[PBE] K2PtC2 (P-3m1): volume = 24 Å³ per atom
[PBE] B2 MgPd: volume = 16 Å³ per atom [experiment: volume = 15.19 Å³/atom (diffraction)]
[RPBE] ZnTe (F-43m), -0.5% biaxial strain in the (111) plane: volume = 31 Å³ per atom [experiment: unstrained ZnTe (F-43m): volume = 28.22 Å³/atom (diffraction)]
[MACE-MPA-0 (machine-learned potential)] NiRuCu2 (No. 139): volume = 12 Å³ per atom
[PBE] matlockite-type CaFCl: volume = 18 Å³ per atom [experiment: volume = 17.23 Å³/atom (diffraction)]
[PBEsol] MgGeAs2 (P3m1): volume = 25 Å³ per atom
[LDA] SnCl4 (I4/mmm): volume = 25 Å³ per atom
[PBEsol] YGa2 (No. 191), +2.4% biaxial strain in the (0001) plane: volume = 20 Å³ per atom [experiment: unstrained YGa2 (P6/mmm): volume = 21.10 Å³/atom (diffraction)]